DFT-r2SCAN run on orthorhombic Ag5 Cu1 Sn2 (Pmm2), -2% equibiaxial strain in (100) finished: DOS within ~0.2 eV of E_F = 0.266 states/eV per atom
DFT-r2SCAN run on tetragonal Al4 As1 Bi2 Sb1 (P-42m) finished: elastic Debye temperature θ_D = 266.2 K
DFT-HSE06 run on rhombohedral potassium niobate (R3m) finished: theoretical minimum direct band gap = 4.725 eV
DFT-PBE run on γ-CuBr (F-43m), +2% biaxial strain in the (111) plane, other dimensions held finished: electron band mass = 0.12 m0; vs measured: unstrained CuBr (zinc blende, F-43m): electron mass = 0.21 m_e
DFT-PBE run on La5YO9 (R3) (remark: doubtful) finished: hole effective mass (harmonic mean over directions) = 2.241 m0
PET-OMat-S (machine-learned potential) run on tetragonal Al2 Ga3 In1 P6 (P-4m2), -1% equibiaxial strain in (110) finished: strain energy E_s = 1.623 meV per atom, avg. in-plane stress (+ = tension) = -1.222 GPa
DFT-r2SCAN run on monoclinic C5 Ge1 Si5 Sn1 (Pm) (remark: doubtful: it includes the strain energy of another functional's geometry) finished: E_f = 0.22 eV/atom
SevenNet-0 (machine-learned potential) run on tetragonal Ba1 Cr1 Sb2 (I4/mmm), -1.5% strain applied along the [001] axis finished: atomic volume = 29.8 Å^3/atom
DFT-PBEsol run on Ga5Al5C6N2 (P3m1) finished: theoretical minimum direct band gap = 1.007 eV
WC run on MoP (P-6m2), -1% biaxial strain in the (0001) plane finished: DOS within ~0.2 eV of E_F = 0.368 states/eV per atom, mean carrier speed at the Fermi energy = 6.491 10⁵ m/s, strain energy E_s = 3.673 meV per atom, avg. in-plane stress (+ = tension) = -4.009 GPa
PET-OMat-S (machine-learned potential) run on AgCrS2 (R3m), -2% biaxial strain in the (0001) plane (remark: without LO-TO splitting) finished: top zone-centre optical mode = 372 cm⁻¹
DFT-PBE run on cubic Co1 La2 O6 Zr1 (Fm-3m) (remark: not the ground state; doubtful) finished: DOS within ~0.2 eV of E_F = 0.566 states/eV per atom, spin polarisation of the electronic states near the Fermi level = -71.07 %
DFT-PBE run on hexagonal Co1 Mn1 Rh6 (P-6m2), -2.4% strain applied along the [1-100] axis finished: atomic volume = 13.5 Å^3/atom
PBE+D3(BJ) run on monoclinic ordered In0.75Ga0.25Se (Cm) finished: lowest Γ-point phonon frequency excluding acoustic modes (imaginary reported as negative) = 40.81 cm⁻¹
HSE06@PBE run on tetragonal hafnium oxide, -0.75% equibiaxial strain in (001) finished: theoretical minimum direct band gap = 6.560 eV; vs measured: unstrained HfO2 (monoclinic, P21/c): smallest direct gap = 5.61 eV (powder, 300 K, diffuse reflectance)
DFT (LDA) run on tetragonal Br1 I2 K3 (P4/mmm) finished: hole effective mass (harmonic mean over directions) = 0.728 m0
GFN1-xTB (tight binding) run on hexagonal tungsten disulfide (WS2) (P6_3/mmc), +0.5% equibiaxial strain in (0001) finished: strain energy E_s = 0.625 meV per atom, avg. in-plane stress (+ = tension) = 1.158 GPa
SevenNet-l3i5 (machine-learned potential) run on cubic Al2 Bi1 La1 O6 (Fm-3m), at the lattice parameters of LaYAl2O6 finished: Hill-averaged shear modulus G_H = 112.4 GPa, polycrystalline Young's modulus (Hill) = 286.5 GPa, elastic modulus C11 = 319.4 GPa, elastic modulus C12 = 157.5 GPa, elastic modulus C44 = 140.1 GPa, Poisson's ratio from the Hill-averaged bulk and shear moduli = 0.274
DFT-PBEsol run on orthorhombic ordered Hf0.75Zr0.25 (Pmm2), -1.2% equibiaxial strain in (010) finished: first-shell Hf bond distance (max.) = 3.139 Å, strain component in the direction normal to (010) = 0.917 %
PET-MAD-S 1.6 (machine-learned potential) run on NbN (Fm-3m) finished: atomic volume = 10.8 Å^3/atom; vs measured: volume = 10.52 Å³/atom (diffraction)
RPBE run on MgBi2TiO6 (R3), -1.6% biaxial strain in the (0001) plane finished: theoretical band gap E_g = 2.72 eV
SevenNet-0 (machine-learned potential) run on cubic C1 Gd3 Zn1 (Pm-3m) finished: incompressibility = 76 GPa
SevenNet-l3i5 (machine-learned potential) run on cubic As1 Ge1 O3 (Fm-3m) finished: E_f = -0.65 eV/atom
PET-OMat-S (machine-learned potential) run on orthorhombic SRO (SrRuO3) (Imma), +0.75% equibiaxial strain in (001) finished: strain energy E_s = 1.138 meV per atom, avg. in-plane stress (+ = tension) = 1.944 GPa
DFT-HSE06 run on hexagonal As3 Ba1 La3 S1 (P-6m2) finished: theoretical minimum direct band gap = 1.692 eV
DFT-PBEsol run on monoclinic ordered Mg0.75Zn0.25S (C2/m) finished: E_f = -1.24 eV/atom
DFT (LDA) run on orthorhombic H1 S2 Sc1 (Cmc2_1), +1.5% equibiaxial strain in (010), other strain components zero finished: theoretical band gap E_g = 1.08 eV
DFT-PBE run on trigonal Hf1 S1 Se1 (P3m1) (remark: doubtful: it includes the strain energy of another functional's geometry) finished: E_f = -1.44 eV/atom
DFT-PBEsol run on orthorhombic Co1 Ni3 Si8 (Pmmm), +1.2% strain applied along the [001] axis finished: first-shell Ni bond distance (max.) = 2.348 Å, mean ε_trans = -0.376 %
DFT-PBEsol run on tetragonal Al4 As2 P1 Sb1 (I-4), +2.4% equibiaxial strain in (001), other strain components zero finished: lowest Γ-point phonon frequency excluding acoustic modes (imaginary reported as negative) = 93.78 cm⁻¹
SCAN run on monoclinic Co3 Ni2 Si10 (C2/m), +3% strain along [010], no Poisson relaxation finished: DOS within ~0.4 eV of E_F = 0.221 states/eV per atom
DFT-PBE run on monoclinic As2 Ba1 Ni2 (C2/m), +2% equibiaxial strain in (001) finished: unit-cell edge length a = 12.70 Å, b-axis lattice constant = 4.253 Å, lattice constant c = 4.148 Å, calculated density = 6.388 g/cm^3, nearest-neighbor distance averaged over all atoms = 2.587 Å, minimum first-shell coordination distance d_min of Ba = 3.507 Å